First-principles data

When bulk ZrSe2 (P-3m1) is measured, the band gap is 1.12 eV (single crystal, optical absorption). According to GGA-PBEsol, the (100) surface of ZrSe2 (space group Pca21) (10.0 Å film) has a calculated E$_{gap}$ of 0.80 eV. At the HSE level, the (100) surface of ZrTi2In5 (space group I4/mmm) (8.5 Å film) shows a calculated E$_{gap}$ of 0.00 eV. At the HSE level, the (1 1 0) surface plane of CdHgS$_2$ (space group I$\bar{4}$2d, tetragonal) (slab thickness = 8.3 Å) shows a calculated E$_{gap}$ of 2.03 eV. At the GGA-PBEsol level, ScHf$_3$N$_4$ (space group Pm$\bar{3}$m, cubic) shows a calculated E$_{gap}$ of 0.00 eV. According to GGA-PBEsol, YbPd$_2$Pt (space group P4/mmm, tetragonal) has a calculated E$_{gap}$ of 0.00 eV. According to HSE06+D3(BJ), Pd$_5$SnTe$_2$ (space group I4/mmm, tetragonal) has a calculated E$_{gap}$ of 0.00 eV. At the HSE level, Sr$_2$Ag$_4$TeS$_3$ (space group Amm2, orthorhombic) shows a calculated E$_{gap}$ of 1.37 eV. According to HSE03, the (1 1 0) surface plane of Mg$_3$La$_4$Co$_2$ (space group P2/m, monoclinic) (slab thickness = 13.2 Å) has a calculated E$_{gap}$ of 0.00 eV. According to HSE12, the (1 0 0) surface plane of TiV$_2$WN$_2$ (space group Imm2, orthorhombic) (slab thickness = 5.9 Å) has a calculated E$_{gap}$ of 0.00 eV. At the r2SCAN+rVV10 level, the (11$\bar{2}$0) surface plane of TlCdSbBr$_6$ (space group P312, trigonal) (slab thickness = 3.6 Å) shows a calculated E$_{gap}$ of 2.33 eV. At the HSE level, the (11$\bar{2}$0) surface plane of NiAgCu$_2$ (space group R3m, rhombohedral) (slab thickness = 3.9 Å) shows a calculated E$_{gap}$ of 0.00 eV. According to HSE, the (1 0 0) surface plane of MgAg$_2$SiTe$_4$ (space group I$\bar{4}$2m, tetragonal) (slab thickness = 6.3 Å) (remark: doubtful: the cells may differ in a second way, such as a distortion that only some of them made, so their differences needn't come from the stated change) has a calculated E$_{gap}$ of 2.54 eV. According to HSE, a (100)-oriented film of platinum monoboride (around 8 angstroms thick, outermost platinum swapped out for palladium) has a calculated E$_{gap}$ of 0.00 eV. At the WC level, a (001)-oriented film of gadolinium phosphide (slab thickness of about 8 Å) shows a calculated E$_{gap}$ of 0.00 eV. At the r2SCAN+rVV10 level, the (0 0 1) surface plane of V$_7$W$_2$Mo$_2$ (space group C2/m, monoclinic) (slab thickness = 5.7 Å) shows a calculated E$_{gap}$ of 0.00 eV. At the optB88-vdW level, the (11$\bar{2}$0) surface plane of HfTiN$_2$ (space group R$\bar{3}$m, rhombohedral) (slab thickness = 6.2 Å) shows a calculated E$_{gap}$ of 0.00 eV. According to rMS-RPBEl, GaAl$_2$B$_2$As$_5$ (space group R3m, rhombohedral) has a calculated E$_{gap}$ of 0.52 eV. According to N12, ZnAlAsS (space group R3m, rhombohedral) has a calculated E$_{gap}$ of 1.42 eV. At the N12-SX level, SrLaCu$_2$Sb$_2$ (space group P$\bar{3}$m1, trigonal) shows a calculated E$_{gap}$ of 0.00 eV. At the rev-vdW-DF2 level, RhPt (space group I4$_1$/amd, tetragonal) shows a calculated E$_{gap}$ of 0.00 eV. At the N12 level, the (1 1 0) surface plane of HZO (space group I4$_1$/amd, tetragonal) (slab thickness = 5.3 Å) shows a calculated E$_{gap}$ of 2.18 eV. At the LAK level, Cd$_2$Hg$_2$SSe$_3$ (space group Amm2, orthorhombic) shows a calculated E$_{gap}$ of 0.44 eV. According to HSE, the (0 1 0) surface plane of NbW (space group Cmmm, orthorhombic) (slab thickness = 11.3 Å) has a calculated E$_{gap}$ of 0.00 eV. According to HSE, the (0 1 0) surface plane of HfTiNi$_2$ (space group P2$_1$/m, monoclinic) (slab thickness = 9.9 Å) has a calculated E$_{gap}$ of 0.00 eV.